{"formula": "ordered GaP0.8As0.2", "sg": "No. 160", "case": "+1.5% shear deformation between [0001] and [1-100]", "xc": "PBE", "mean nearest-neighbor separation [Å]": 2.390, "shortest P–X distance (X in the first shell) [Å]": 2.380, "distance from P to its farthest first-shell neighbor [Å]": 2.403}
{"formula": "BaAuInAs2", "sg": "No. 156", "case": "ε_[0001] = +3%, uniaxial", "xc": "PBEsol", "lowest zone-center optical phonon frequency (negative if imaginary) [cm⁻¹]": 38.54}
{"formula": "YAlO3", "sg": "R-3c", "xc": "PBE", "remark": "without LO-TO splitting", "highest phonon wavenumber at q = 0 (without LO–TO splitting) [cm⁻¹]": 739}
{"formula": "V2MoS6", "sg": "No. 136", "xc": "PBEsol", "volume per atom [Å³/atom]": 17.2}
{"formula": "Sn2W2S4Te3Se", "case": "2D slab", "xc": "r2SCAN", "remark": "doubtful: it includes the strain energy of another functional's geometry", "formation enthalpy [eV per atom]": -0.15}
{"formula": "HfMoN2", "sg": "P-6m2", "xc": "rev-vdW-DF2", "density of states N(E) averaged over approximately EF ± 0.2 eV [states/eV per atom]": 0.305, "average electron speed at the Fermi level [10⁵ m/s]": 2.329}
{"formula": "epsilon-FeSi", "case": "+2% (111) biaxial strain", "xc": "PBE", "computed energy band gap [eV]": 0.15, "measured": "unstrained FeSi (P213): band gap 0.04 eV (approximate, correlated semiconductor, low-temperature gap)"}
{"formula": "Sn5MgO6", "sg": "No. 99", "case": "+1.5% (001) biaxial strain", "xc": "rev-vdW-DF2", "electron effective mass m* [m_0]": 0.39}
{"formula": "ScH2F", "sg": "P4/mmm", "case": "on the lattice of InH2F", "xc": "WC", "computed energy band gap [eV]": 1.97}
{"formula": "GeS", "case": "2D slab", "xc": "PBEsol", "IP [eV]": 4.60}
{"formula": "Co2AgPd", "sg": "No. 187", "xc": "PBEsol", "density of states N(E) averaged over approximately EF ± 0.4 eV [states/eV per atom]": 1.155, "degree of spin polarisation around EF [%]": -74.07, "maximum spin magnetic moment on a single atom [μB]": 1.917}
{"formula": "AuInSn", "sg": "No. 156", "xc": "PBE", "formation enthalpy [eV per atom]": -0.12}
{"formula": "TiV4Mo", "sg": "No. 216", "case": "ε_[001] = +0.8%, uniaxial", "xc": "PBEsol", "density of states N(E) averaged over approximately EF ± 0.2 eV [states/eV per atom]": 1.351, "E(ε) − E(0) [meV atom⁻¹]": 0.246, "uniaxial stress σ (positive in tension) [GPa]": 0.875}
{"formula": "NbP", "sg": "No. 109", "xc": "r2SCAN", "polycrystalline shear modulus in the Voigt-Reuss-Hill approximation [GPa]": 113.6, "E_Hill [GPa]": 285.5, "c11 [GPa]": 343.0, "c12 [GPa]": 152.4, "c13 [GPa]": 126.6, "c33 [GPa]": 278.0, "measured": "C11 350 GPa (tetragonal non-centrosymmetric, single crystal, 77 K, ultrasound pulse-echo), C33 280 GPa (tetragonal, 1.8 K, ultrasound pulse-echo with density)"}
{"formula": "HfGeSi2O8", "sg": "P2", "xc": "r2SCAN", "remark": "doubtful", "directional harmonic mean hole mass ⟨1/mh*⟩⁻¹ [m_0]": 2.126}
{"formula": "ordered SnS0.25Se0.75", "sg": "No. 6", "case": "ε_[001] = +2%, uniaxial", "xc": "rev-vdW-DF2", "remark": "doubtful", "directional harmonic mean hole mass ⟨1/mh*⟩⁻¹ [m_0]": 0.360}
{"formula": "ordered Cd0.5Zn0.5Se", "sg": "No. 156", "case": "ε_[1-100] = -1%, uniaxial", "xc": "PBEsol", "E(ε) − E(0) [meV atom⁻¹]": 0.481, "uniaxial stress σ (positive in tension) [GPa]": -0.532}
{"formula": "LaScSi2O7", "sg": "No. 5", "case": "+0.8% (010) biaxial strain", "xc": "PET-MAD-S 1.6+D3(BJ) (machine-learned potential)", "volume per atom [Å³/atom]": 12.7}
{"formula": "ordered MgSe0.25Te0.75", "sg": "No. 156", "case": "-1% (0001) biaxial strain", "xc": "PBE", "E(ε) − E(0) [meV atom⁻¹]": 1.305, "mean biaxial stress (tension positive) [GPa]": -0.638}
{"formula": "TaSe2", "case": "2D slab", "xc": "r2SCAN", "electron work function [eV]": 5.49}
{"formula": "TiO2", "sg": "No. 62", "xc": "GW (G0W0@PBEsol)", "computed energy band gap [eV]": 5.13, "measured": "TiO2 (phase not stated): band gap 3.03 eV (0 K, direct)"}
{"formula": "Zn2Cd2SeTe3", "sg": "No. 160", "xc": "LDA", "computed energy band gap [eV]": 0.21}
{"formula": "1T-PdTe2", "case": "1.5 GPa", "xc": "MACE-MPA-0 (machine-learned potential)", "volume per atom [Å³/atom]": 24.6, "measured": "PdTe2 (P-3m1) at ambient pressure: volume 23.90 Å³/atom (113 K, diffraction)"}
{"formula": "WMoS2Se2", "sg": "No. 6", "case": "-3% (001) biaxial strain", "xc": "GFN1-xTB (tight binding)", "remark": "doubtful: it relaxed to a cell whose proportions differ from the given one's by over 8%", "directional harmonic mean hole mass ⟨1/mh*⟩⁻¹ [m_0]": 1.102, "E(ε) − E(0) [meV atom⁻¹]": 20.77, "mean biaxial stress (tension positive) [GPa]": -6.496}
{"formula": "AuCuSn2", "sg": "No. 164", "xc": "r²SCAN+SOC", "density of states N(E) averaged over approximately EF ± 0.2 eV [states/eV per atom]": 0.303, "average electron speed at the Fermi level [10⁵ m/s]": 11.64}
{"formula": "RuGe", "sg": "No. 221", "xc": "r2SCAN", "volume per atom [Å³/atom]": 13.7}
{"formula": "ScTiCu2", "sg": "No. 123", "case": "-2.4% (001) biaxial strain", "xc": "MACE-MPA-0 (machine-learned potential)", "E(ε) − E(0) [meV atom⁻¹]": 6.949, "mean biaxial stress (tension positive) [GPa]": -2.719}
{"formula": "bcc Cr", "xc": "MACE-MPA-0 (machine-learned potential)", "polycrystalline shear modulus in the Voigt-Reuss-Hill approximation [GPa]": 136.6, "E_Hill [GPa]": 334.4, "c11 [GPa]": 461.6, "c12 [GPa]": 71.71, "c44 [GPa]": 107.3, "ν (Hill average)": 0.224, "measured": "shear modulus 121 GPa (isotropic-solid value), Young's modulus 279 GPa (293 K), C11 339.8 GPa (bcc, 298 K), C12 67.8 GPa (single crystal, 293 K), C44 100.8 GPa (bcc, single crystal, 298 K), Poisson's ratio 0.21 (bcc)"}
{"formula": "hcp Pd", "sg": "P63/mmc", "xc": "r2SCAN", "c33 [GPa]": 272.3, "c44 [GPa]": 26.13, "ν (Hill average)": 0.421, "polycrystalline longitudinal sound velocity [km/s]": 4.376, "shear sound speed (polycrystalline) [km/s]": 1.615, "elastic-constant Debye temperature TD [K]": 221.1, "measured": "Pd (Fm-3m): longitudinal speed of sound 4.68 km/s (polycrystal), transverse speed of sound 1.958 km/s (298 K, quasi-isotropic); Pd (fcc, Fm-3m): Poisson's ratio 0.39 (298 K, annealed), Debye temperature 283 K (0 K, calorimetric)"}
{"formula": "SiSe2", "sg": "P3121", "case": "+1% biaxial strain in the (0001) plane", "xc": "PBE0", "computed energy band gap [eV]": 3.11, "measured": "unstrained SiSe2 (phase not stated): band gap 2.4 eV"}
{"formula": "zinc-blende InP", "sg": "No. 216", "case": "-2% (001) biaxial strain", "xc": "LDA", "computed energy band gap [eV]": 0.70, "measured": "unstrained InP (F-43m): band gap 1.35 eV (300 K)"}
{"formula": "half-Heusler HfNiSn", "sg": "No. 216", "xc": "PBE", "remark": "without LO-TO splitting", "highest phonon wavenumber at q = 0 (without LO–TO splitting) [cm⁻¹]": 219}